a study of an altermagnet's splitting in HSE06 (with r2SCAN+U's k-mesh correction) gives Fe2HF7 (I41md) a mean altermagnetic splitting in HSE06 of 0.041 eV.

DFT (r2SCAN) predicts that the calcium copper osmium oxide Ca2CuOsO6 (P21/c) has a volume of 11 Å³/atom.

DFT (r2SCAN) predicts that Zr2Nb3N6 (Cm) has an energy of formation of -1.5 eV/atom.

DFT (r2SCAN) predicts that the erbium aluminum silicide ErAlSi (Cmcm) (remark: 4f levels left out) has a calculated band gap of 0.0 eV.

DFT (PBE) predicts that Li2CaHfF8 (I-4) has a volume of 12 Å³/atom. As measured, it has a volume of 11.43 Å³/atom (diffraction).

r2SCAN+rVV10 predicts that intermetallic Ba2AgBi (Fm-3m) has a volume of 36 Å³/atom.

r2SCAN+rVV10 predicts that FeOCl (Pmn21) has a largest atomic moment of 3.56 μB, a magnetisation of 0.00 T and a lead of parallel spins over the best other order of -321.5 meV per magnetic atom.

r2SCAN+rVV10 gives intermetallic Rb2NaAu3Bi2 (R3m) a bulk modulus of 24 GPa.

DFT (r2SCAN) gives GdIr2Ge2 (I4/mmm) a volume of 18 Å³/atom.

hybrid DFT (HSE06) gives KAuI4 (I4/mcm) an energy of formation of -0.6 eV/atom.

DFT (r2SCAN) gives BaZn2Bi2 (P4/nmm) a density of 7.91 g/cm³, a cohesive energy of 2.33 eV/atom and a states at Fermi level of 0.33 per eV per atom.

DFT (PBE) predicts that silver tetraiodomercurate (I-4) has a net moment of 0.0 μB/atom.

DFT (r2SCAN) gives niobium dioxide (P21/c) a volume of 12 Å³/atom. Measurements on NbO2 (I41/a) find a volume of 11.71 Å³/atom (diffraction).

r2SCAN+U gives the lithium iron bromide Li2FeBr4 (Cmmm) a volume of 23 Å³/atom.

DFT (r2SCAN) predicts that K2TaO4H (Cm) has a density of 4.91 g/cm³, an energy above competing phases of 12 meV/atom and a cohesive energy of 5.28 eV/atom.

DFT (r2SCAN) gives LiCa2YO4 (Fmmm) a volume of 13 Å³/atom.

DFT (r2SCAN) gives B2C2N (I41/amd) a shear modulus of 355.1 GPa and a Young's modulus of 804 GPa.

DFT (r2SCAN) predicts that Li2HgSb (P4/nmm) has a density of 6.77 g/cm³, an energy above competing phases of 163 meV/atom, a cohesive energy of 1.88 eV/atom and a states at Fermi level of 0.37 per eV per atom.

r2SCANh predicts that lithium indium tungstate (C2/c) has a calculated least direct gap of 4.75 eV, a calculated band gap with spin-orbit coupling of 4.65 eV, a density of 7.51 g/cm³ and an energy above competing phases of 10 meV/atom. In the lab, it shows a density of 7.42 g/cm³ (X-ray density, X-ray diffraction).

r2SCAN+rVV10 gives Lu2TeI2 (R-3m) a volume of 32 Å³/atom.

r2SCAN+D4 predicts that SeCl4SO3 (P3) has a volume of 26 Å³/atom.

an independent-particle absorption spectrum (r2SCAN, shifted to HSE06's gap) gives AlSiP (Pnma) (gap: HSE06, wavelength: 589, thickness: 500) a calculated height of the onset of absorption above the band gap of 0.78 eV, a spread of the onset of absorption between polarisations of 0.44 eV, an absorption coefficient at 589 nm of 0.13 per μm, a limiting solar efficiency of a film 500 nm thick of 10.7 %, a refractive index at 589 nm of 3.35 and a birefringence at 589 nm of 0.124.

r2SCANh predicts that Li4BrCl3 (I-42m) has a net moment of 0.0 μB/atom.

DFT (r2SCAN) predicts that Ba13O (R3) (no spin) has a volume of 64 Å³/atom.